Benchmark for C6H14N2 (P21/c)

### Volume
| source | value | notes |
|---|---|---|
| rVV10 | 7.492 Å³/atom | calculated |
| r²SCAN+D3(BJ)-ATM | 7.647 Å³/atom | calculated |
| r²SCAN+rVV10 | 7.47 Å³/atom | calculated |
| PET-MAD-S 1.6+D3(BJ) (machine-learned potential) | 7.554 Å³/atom | calculated |
| r²SCAN+D3(BJ) | 7.538 Å³/atom | calculated |
| HSE06+D3 | 7.612 Å³/atom | calculated |
| expt. | 8.56 Å³/atom | 170 K, diffraction |
| expt. | 8.18 Å³/atom | 220 K, diffraction |